DFT results

With PBEsol, we obtain for Y2ZrInN (space group P4/mmm) a C33 of 241.1 GPa, a C44 of 71.94 GPa, a Drude plasma energy ħω_p averaged over directions of 3.743 eV, an ab-plane unscreened plasma frequency of 3.878 eV, a free-carrier plasma energy in the c direction of 3.457 eV and a mean ρ<sub>0</sub> × λ over crystal directions of 16.06 10⁻¹⁶ Ω m².
Calculations on Sr<sub>2</sub>Ir<sub>2</sub>InSi (space group P4mm, no. 99) with PBEsol yield a mean atomic volume of 23.6 Å³/atom.
Calculations on Sr<sub>4</sub>Te<sub>2</sub>BrCl<sub>3</sub> (space group Cm, no. 8) with LDA (remark: doubtful: it includes the strain energy of another functional's geometry) yield a formation energy per atom of -2.28 eV per atom.
With r2SCAN, we obtain for Hf<sub>3</sub>TaNb<sub>2</sub>Au<sub>2</sub> (space group I4mm, no. 107) a formation energy per atom of -0.23 eV per atom.
Calculations on YSeF (space group P-6m2) with r2SCAN yield a formation energy per atom of -3.21 eV per atom.
Calculations on ScCu<sub>5</sub>S (space group P4/mmm, no. 123) with SevenNet-l3i5 (machine-learned potential) (remark: without LO-TO splitting) yield a maximum zone-center phonon frequency (no LO-TO splitting) of 270 1/cm.
Calculations on LuLaO<sub>2</sub> (space group R-3m, no. 166) with PBEsol yield a formation energy per atom of -2.97 eV per atom.
With PBEsol, we obtain for RaMgBiH (space group P3m1, no. 156) a mean atomic volume of 27.2 Å³/atom.
Calculations on MgCdZn<sub>2</sub>Se<sub>4</sub> (space group I-42m, no. 121) with vdW-DF2 yield a formation energy per atom of -0.88 eV per atom.
Calculations on BeZnHg4Se4Te2 (space group Cm) (at 4 GPa) with TASK yield a computed smallest valence-to-conduction band gap at the same k-point of 0.580 eV.
With SCAN, we obtain for BaMgSb (space group I4/mmm, no. 139) a density of states within about 0.2 eV of the Fermi energy of 0.163 states/eV per atom.
Calculations on IrPTe (space group Pmn2<sub>1</sub>, no. 31) with LDA yield a computed band gap E<sub>g</sub> of 0.19 eV.
With HSE06, we obtain for Nb<sub>2</sub>C (space group P-3m1, no. 164) (biaxially strained by +0.8% in the (10-10) plane) a mean atomic volume of 14.0 Å³/atom.
With LDA, we obtain for GeSb (space group Fm-3m, no. 225) (keeping the AuSb lattice) a density of states within about 0.2 eV of the Fermi energy of 0.452 states/eV per atom, a Drude plasma energy ħω_p averaged over directions of 11.43 eV and a mean ρ<sub>0</sub> × λ over crystal directions of 5.994 10⁻¹⁶ Ω m².
Calculations on C<sub>3</sub>Si<sub>2</sub> (space group I4<sub>1</sub>/amd, no. 141) with optB88-vdW yield a density of states within about 0.2 eV of the Fermi energy of 0.136 states/eV per atom.
With r²SCAN+SOC, we obtain for Pd<sub>9</sub>MgZn<sub>2</sub> (space group P-3m1, no. 164) a computed band gap E<sub>g</sub> of 0.00 eV.
Calculations on Mg<sub>2</sub>CdZnO<sub>4</sub> (space group R-3m, no. 166) (P = 15 GPa) with PBEsol (remark: without LO-TO splitting) yield a maximum zone-center phonon frequency (no LO-TO splitting) of 657 1/cm.
With r2SCAN, we obtain for Ag<sub>2</sub>In (space group Cmcm, no. 63) a unit cell dimension a of 9.007 Å, a unit cell dimension b of 5.240 Å, a lattice parameter c of 4.811 Å, a calculated density of 9.669 g/cm3, an average nearest-neighbor distance ⟨d<sub>NN</sub>⟩ of 2.926 Å and a minimum distance from In to its nearest neighbors of 2.950 Å.
Calculations on LiTiRhPb (space group F-43m, no. 216) with DD-r²SCANH yield a computed smallest valence-to-conduction band gap at the same k-point of 1.755 eV.
With HSE12, we obtain for montroydite (HgO) (space group Pnma) (+1.12% shear strain between [100] and [001]) a computed band gap E<sub>g</sub> of 2.99 eV. Measurements on unstrained HgO (montroydite, Pnma) find a band gap of 1.9 eV.
With r2SCAN, we obtain for Fr<sub>4</sub>Au<sub>4</sub>Se<sub>3</sub>S (space group Imm2, no. 44) (P = 4.5 GPa) a unit cell dimension a of 6.829 Å, a unit cell dimension b of 13.01 Å, a lattice parameter c of 8.492 Å, a calculated density of 8.581 g/cm3, an average nearest-neighbor distance ⟨d<sub>NN</sub>⟩ of 2.751 Å and a minimum distance from Se to its nearest neighbors of 2.424 Å.
Calculations on GaAlSe<sub>2</sub> (space group P-6m2, no. 187) with r2SCAN yield a computed band gap E<sub>g</sub> of 1.60 eV.
With r2SCAN, we obtain for Sn<sub>7</sub>Ge<sub>6</sub>Pb<sub>2</sub>Si (space group Pm, no. 6) a formation energy per atom of 0.11 eV per atom.
With HSE06+D3(BJ), we obtain for ZrSe<sub>3</sub> (space group P2<sub>1</sub>/m, no. 11) a computed band gap E<sub>g</sub> of 0.66 eV. In the lab, it shows a band gap of 1.1 eV (single crystal, 295 K, optical absorption).
With r2SCAN, we obtain for TaNb<sub>3</sub>B<sub>4</sub> (space group Cm, no. 8) a mean atomic volume of 11.4 Å³/atom.
Calculations on AuAgCl<sub>6</sub> (space group R-3, no. 148) ((0001) plane strained biaxially by -1.5%, remaining dimensions unchanged) with PBEsol+D3(BJ)-ATM yield a ΔE vs. the undeformed cell of 1.822 meV/atom and an average in-plane stress (tensile positive) of -0.935 GPa.
With PBEsol, we obtain for beta-Ti3Au (space group Pm-3n) a Hill-averaged Poisson ratio of 0.277, a longitudinal acoustic velocity (polycrystalline average) of 5.421 km/s, a transverse sound velocity v<sub>t</sub> of the polycrystalline aggregate of 3.010 km/s and a Debye temperature (elastic) of 396.1 K.
With PBE0, we obtain for NaAlAsH (space group P6<sub>3</sub>mc, no. 186) (P = 6 GPa) a lowest ω<sub>opt</sub>(Γ) (< 0 if imaginary) of 78.22 1/cm.
With r²SCAN+D3(BJ), we obtain for Ga<sub>4</sub>Al<sub>3</sub>N<sub>5</sub>P<sub>2</sub> (space group Cm, no. 8) (remark: doubtful: it includes the strain energy of another functional's geometry) a formation energy per atom of -0.74 eV per atom.
With optB88-vdW, we obtain for CsAgC2 (space group P4/mmm) a C33 of 224.8 GPa, a C44 of 1.23 GPa and a Hill-averaged Poisson ratio of 0.309.
With PET-OMAD-S (machine-learned potential), we obtain for Zr<sub>4</sub>AlB<sub>7</sub> (space group P-6m2, no. 187) (remark: doubtful: the cell and its end members may not have kept one structure) an energy of mixing ΔE<sub>mix</sub> (reference states: ZrB<sub>2</sub> and ZrAl<sub>2</sub>, both in space group P6/mmm) of 153.5 meV/atom.
With r2SCAN, we obtain for CrRh<sub>4</sub> (space group I4/m, no. 87) (uniaxial [100] strain of -0.5%) a mean atomic volume of 13.6 Å³/atom.